First-principles data

| Compound | Symmetry | Case | Method | Remark | Result | experimental value |
|---|---|---|---|---|---|---|
| trigonal ZnSiN₂ | P3m1 | - | vdW-DF-cx | - | Debye temperature from elastic constants 664.5 K | - |
| rhombohedral scandium aluminum oxide (ScAlO₃) | R32 | biaxial ε_∥ = +1.5%, (11-20) plane | rigid-ion Morse (force field) | - | E_strain 5.307 meV atom⁻¹; avg. in-plane stress (+ = tension) 5.495 GPa | - |
| MnFeSSe | - | sheet, -1.2% uniaxial strain in its plane, at right angles to a shortest lattice vector | PBEsol | doubtful | net spin moment 0.31 μB/atom | - |
| tetragonal ordered Cd₀.₅Zn₀.₅O | P-4m2 | - | PBEsol | - | V/N 13.9 A^3/atom | - |
| trigonal Ag₂CuSn intermetallic | P3m1 | 7.5 GPa | SevenNet-0 (machine-learned potential) | - | V/N 17.4 A^3/atom | - |
| monoclinic Li₄MgGeO₄ | C2/m | - | MACE-MPA-0 (machine-learned potential) | - | V/N 9.9 A^3/atom | - |
| tetragonal Zr₂Ni intermetallic | I4/mcm | 4.5 GPa | PW91 | - | V/N 17.8 A^3/atom | Zr2Ni (I4/mcm) at ambient pressure: volume = 18.47 Å³/atom (diffraction) |
| orthorhombic-I HfO₂ | - | - | HSE06@PBE | - | calculated band-gap energy 5.88 eV | HfO2 (phase not stated): band gap = 5.8 eV |
| rhombohedral BiFeO₃ | R3c | uniaxial [0001] strain of +3%, laterally clamped | HSE03 | not the ground state | calculated band-gap energy 2.55 eV | - |
| rhombohedral AsAlO₃ | R3m | - | PW91 | - | calculated E_g (direct) 4.503 eV | - |
| TaGe | F-43m | - | PBEsol | - | V/N 24.1 A^3/atom | - |
| monoclinic hafnium tantalum niobium carbide (HfTa₂Nb₂C₅) | Cm | - | PBEsol | - | V/N 11.2 A^3/atom | - |
| GeBiInTe4 | - | sheet, +0.5% biaxial strain in its plane | PBE0 | - | calculated band-gap energy 1.42 eV | - |
| tetragonal MnCo intermetallic | P4/mmm | biaxial ε_∥ = -1%, (110) plane | PBE | - | net spin moment 0.45 μB/atom | - |
| tetragonal NiCoRuAl₃ intermetallic | P4mm | - | r2SCAN | doubtful: it includes the strain energy of another functional's geometry | formation enthalpy -0.66 eV per atom | - |
| Lu4NiCd | F-43m | - | HSE06 | doubtful: the step to a band edge, which was taken from another method's bands, may not hold here | calculated band-gap energy 0.00 eV | - |
| rhombohedral magnesium manganese sulfide (MgMn₄S₆) | R-3 | biaxial ε_∥ = -3.6%, (0001) plane | r2SCAN | - | D(E) averaged from about 0.4 eV below to about 0.4 eV above E_F 0.454 states/eV per atom; spin polarization around the Fermi energy -5.70 %; largest local magnetic moment (spin contribution) 3.595 Bohr magnetons | - |
| HgZnS2 | P3m1 | +0.5% biaxial strain in the (10-10) plane | PBE+D3(BJ) | - | calculated E_g (direct) 0.551 eV | - |
| tetragonal NbMoRu₂ intermetallic | P4/mmm | biaxial ε_∥ = +0.75%, (100) plane | PET-OMAD-S (machine-learned potential) | - | E_strain 1.951 meV atom⁻¹; avg. in-plane stress (+ = tension) 2.743 GPa | - |
| CdS | P63mc | - | PBE | - | reciprocal of the direction-averaged inverse hole effective mass 0.307 mₑ | CdS (wurtzite, P63mc): hole mass = 0.8 m_e |
| monoclinic Al₈C₃Si₃ | Cm | biaxial ε_∥ = -2%, (001) plane | RPBE | - | calculated band-gap energy 0.00 eV | - |
| GeSn2C2 | Imm2 | at 1.5 GPa | LDA | - | V/N 16.6 A^3/atom | - |
| rhombohedral magnesium cadmium tin oxide (MgCdSn₂O₆) | R3 | - | HSE06@PBE | - | calculated E_g (direct) 3.475 eV | - |
| orthorhombic ordered GeS₀.₅Se₀.₅ | Pmn2₁ | - | HSE06@PBE | - | calculated band-gap energy 1.34 eV | GeS0.5Se0.5 (alloy, Pnma): band gap = 1.28 eV (optical absorption) |